We ran r²SCAN on La4SbTe2Se (No. 10) and found that its length of lattice vector a is 7.832 angstrom, its b is 4.527 angstrom, its lattice parameter c is 7.911 angstrom, its volumetric mass density is 6.346 g/cm^3, its mean distance to the closest neighbouring atom is 3.159 angstrom and its mean Se–neighbor distance (6 nearest neighbors) is 3.106 angstrom. We ran r²SCAN on Mn substituting for Ru in Zr3RuRh2 (P4/mmm) (1 in 4) and found that its length of lattice vector a is 3.262 angstrom, its lattice parameter c is 9.821 angstrom, its mean dopant-site bond length (CN = 8) is 2.796 angstrom and its ΔV_atom/V_atom is -0.619 %. When NiCu2Al2 (No. 8) is calculated with r²SCAN, the length of lattice vector a is 8.232 angstrom, the b is 3.506 angstrom, the lattice parameter c is 5.873 angstrom, the volumetric mass density is 6.519 g/cm^3, the mean distance to the closest neighbouring atom is 2.494 angstrom and the conventional-cell β is 133.9 °. We ran PBEsol on Sn2GeSi11 (No. 8) and found that its length of lattice vector a is 6.862 angstrom, its b is 3.952 angstrom and its lattice parameter c is 22.84 angstrom. We ran r²SCAN on Sc2HfIr3 (No. 123) and found that its length of lattice vector a is 3.139 angstrom, its lattice parameter c is 10.33 angstrom, its volumetric mass density is 13.78 g/cm^3, its mean distance to the closest neighbouring atom is 2.784 angstrom and its shortest interatomic distance is 2.783 angstrom. We ran r²SCAN on HfZrRuCo (No. 216) and found that its length of lattice vector a is 6.441 angstrom, its volumetric mass density is 10.68 g/cm^3, its mean distance to the closest neighbouring atom is 2.789 angstrom and its shortest interatomic distance is 2.789 angstrom. When Mo substituting for Co in C15 TiCo2 (Fd-3m) (1 in 16) is calculated with r²SCAN, the length of lattice vector a is 6.637 angstrom, the mean dopant-site bond length (CN = 6) is 2.363 angstrom and the ΔV_atom/V_atom is 2.713 %. We ran r²SCAN on Cr2ZnN (No. 63) and found that its length of lattice vector a is 2.742 angstrom, its b is 4.739 angstrom, its lattice parameter c is 13.03 angstrom, its volumetric mass density is 7.196 g/cm^3, its mean distance to the closest neighbouring atom is 2.115 angstrom and its mean Cr–neighbor distance (3 nearest neighbors) is 1.932 angstrom. Measurements on Bi2Se3 (R-3m) find a = 4.138, c = 28.631 Å (rhombohedral tetradymite, 300 K, hexagonal setting, powder XRD). We ran r2SCAN+rVV10 on alpha-bismuth(III) selenide and found that its length of lattice vector a is 4.144 angstrom and its lattice parameter c is 29.28 angstrom. Experimentally, VCo2Ga (Fm-3m) has a = 5.779 Å (Heusler). When full-Heusler VCo2Ga is calculated with PBEsol, the length of lattice vector a is 5.684 angstrom. When Ta3Nb2 (I4/mmm) is calculated with r²SCAN, the length of lattice vector a is 3.307 angstrom and the lattice parameter c is 16.50 angstrom. When a substitutional Li impurity at the Si site in Co3Si (No. 194) (x_Li = 25%) is calculated with r²SCAN (remark: doubtful: the cells may be in different spin or electronic states, so their differences needn't come from the stated change), the length of lattice vector a is 4.912 angstrom, the lattice parameter c is 4.071 angstrom, the mean dopant-site bond length (CN = 12) is 2.474 angstrom and the ΔV_atom/V_atom is 4.982 %. When Ti3Ta2Nb2N7 (No. 8) is calculated with r²SCAN, the length of lattice vector a is 7.561 angstrom, the b is 2.926 angstrom and the lattice parameter c is 13.13 angstrom. When TaWMo2N4 (No. 5) is calculated with r²SCAN, the length of lattice vector a is 5.732 angstrom, the b is 9.955 angstrom and the lattice parameter c is 2.886 angstrom. We ran PBEsol on Y2RuFe3 (P63/mmc) and found that its length of lattice vector a is 5.034 angstrom, its lattice parameter c is 8.548 angstrom, its volumetric mass density is 7.902 g/cm^3, its mean distance to the closest neighbouring atom is 2.661 angstrom and its shortest interatomic distance is 2.486 angstrom. When LaZrSbO6 (No. 149) is calculated with HSE06, the length of lattice vector a is 5.401 angstrom and the lattice parameter c is 5.146 angstrom.